Computed values

DFT (PBEsol) gives RuZrVN2 [R3m] a formation energy of -0.87 eV per atom. rSCAN gives ordered GaSb0.5P0.5As [Imm2] a theoretical band gap of 0.00 eV. TM gives TiNb2MoS8 [Imm2] (at a pressure of 1 GPa) a density of states within about 0.4 eV of the Fermi level of 0.637 states/eV per atom. HSE06 hybrid DFT gives BaSrCuAsO [Cm] (remark: doubtful: a label or description may not fit the structure that was computed) a theoretical band gap of 1.25 eV. HSE06+D3 gives C6H2Ga2Cl2O4 [P-1] (-0.8% uniaxial deformation along [100]) a longest distance from Cl to its first shell of neighbours of 2.122 Å and a mean transverse strain of 0.460 %. r2SCAN meta-GGA predicts that wurtzite-stannite Ag2HgSnSe4 (+1% uniaxial deformation along [010]) has a lattice constant a of 8.433 Å, a lattice constant b of 7.574 Å, a lattice constant c of 7.084 Å, a density of 6.245 g/cm³, a mean distance to the nearest neighbour of 2.591 Å and a shortest distance from Ag to its first shell of neighbours of 2.631 Å. Experimentally, Ag2HgSnSe4 (Pmn21) has a = 8.461, b = 7.34, c = 6.99 Å (diffraction, on the paper's own axes). Experimentally, unstrained Ag2HgSnSe4 (orthorhombic, Pmn21) has a density of 6.523 g/cm³ (calculated from X-ray data). r2SCAN+D3(BJ) predicts that C4H5BrClN3 [P-1] (biaxial ε_∥ = +3%, (001) plane) (remark: doubtful) has a hole mass (harmonic mean over directions) of 2.022 m_e. r2SCAN meta-GGA predicts that ordered MgYRh2Sn0.5Si1.5 [C2/m] has a volume of 17.6 Å³ per atom.